{"compound": "CdMgK2As2", "space_group": "#115", "method": "DFT-r2SCAN", "atomic volume [Å3/atom]": 27.1}
{"compound": "Al3InSc2N6", "space_group": "#156", "method": "DFT-PBEsol", "atomic volume [Å3/atom]": 10.0}
{"compound": "As2OSe2", "space_group": "#12", "method": "r2SCAN+D3(BJ)", "atomic volume [Å3/atom]": 20.9}
{"compound": "Ni2Y2Mg", "space_group": "#71", "system": "at 1.5 gigapascals", "method": "DFT-r2SCAN", "atomic volume [Å3/atom]": 19.5}
{"compound": "Sc2InAlN4", "space_group": "P2/m", "system": "+2.4% uniaxial strain along [100]", "method": "DFT-r2SCAN", "atomic volume [Å3/atom]": 11.2}
{"compound": "AuCu2Zn", "space_group": "P4/mmm", "method": "DFT-PBEsol", "atomic volume [Å3/atom]": 13.3}
{"compound": "YScCu2Si2", "space_group": "Imm2", "method": "DFT-PBEsol", "atomic volume [Å3/atom]": 16.8}
{"compound": "VCaO2", "space_group": "#166", "method": "DFT (LDA)", "remark": "not the ground state; doubtful", "atomic volume [Å3/atom]": 10.5}
{"compound": "15R-ZnS", "measured": "volume = 19.85 Å³/atom (15-layer polytype, diffraction)", "method": "r2SCAN+D4", "atomic volume [Å3/atom]": 19.4}
{"compound": "SrMg2H6", "space_group": "P4/mmm", "system": "at 12 GPa", "method": "N12", "atomic volume [Å3/atom]": 10.1}
{"compound": "AlGa2B2P5", "space_group": "#160", "method": "PET-OMAD-S (machine-learned potential)", "atomic volume [Å3/atom]": 16.6}
{"compound": "ReIn", "space_group": "P6/mmm", "method": "HISS", "atomic volume [Å3/atom]": 20.1}
{"compound": "Hf2N2O", "space_group": "#139", "method": "DFT (LDA)", "atomic volume [Å3/atom]": 16.7}
{"compound": "B3N2P", "space_group": "I-4m2", "system": "+1.5% biaxial strain in the (110) plane", "method": "PET-MAD-S 1.6 (machine-learned potential)", "atomic volume [Å3/atom]": 7.8}
{"compound": "Zn2CaK2Te4", "space_group": "#12", "method": "r2SCAN+SOC", "atomic volume [Å3/atom]": 32.9}
{"compound": "Ga4HgP4Se", "space_group": "#160", "system": "+1.5% isotropic strain within the (0001) plane", "method": "DFT-PBEsol", "atomic volume [Å3/atom]": 22.0}